| Crystal | Symmetry | System | Functional | Remark | Result | lab value |
|---|---|---|---|---|---|---|
| cubic La3Te4 | No. 220 | - | vdW-DF3-opt2 | - | unit-cell parameter a 9.606 Å | a = 9.634 Å (Th3P4 type) |
| P-phase NaNbO3 | No. 57 | with r2SCAN cell and atomic positions | TASK | - | computed band gap E_g 3.4 eV | band gap = 3.45 eV (orthorhombic perovskite) |
| Pb4FeSb6S14 | P21/c | - | HSEsol | - | Fe spin moment 3.45 Bohr magnetons | - |
| hexagonal Ti2AlN | No. 194 | - | BLYP | - | formation energy from the elements -1.1 eV/atom | - |
| hexagonal Ce3Ga3Ge2O10S3 | No. 190 | - | DFT-HSE06 | - | net spin moment 0.1 Bohr magnetons per atom | - |
| CsSCN | Pnma | - | r²SCAN+rVV10, Reuss's bound at 300 K | - | bulk modulus 13 GPa | bulk modulus = 13.2 GPa (adiabatic) |
| KTP-type TlTiO(PO4) | - | - | HSE06+D3 | D3 may have made this false | unit-cell parameter a 13.035 Å; unit cell dimension b 6.573 Å; c lattice constant 10.436 Å | a = 12.906, b = 6.468, c = 10.519 Å (293 K, diffraction, on the paper's own axes) |
| hexagonal YMnO3 | No. 185 | - | revPBE | - | volume 13 Å3/atom | volume = 12.49 Å³/atom (diffraction) |
| spinel CdFe2O4 | - | - | revPBE | in its own antiferromagnetic order | net spin moment 0.0 Bohr magnetons per atom | - |
| cubic CaF2 | No. 225 | - | DFT-r2SCAN | - | unit-cell parameter a 5.439 Å | a = 5.45 Å |
| CsCl-type TlBr | - | - | RPBE | - | computed minimum direct band gap 2.39 eV | smallest direct gap = 3.05 eV (optical) |
| dwornikite (NiSO4·H2O) | - | - | revTPSS | - | computed band gap E_g 2.1 eV | - |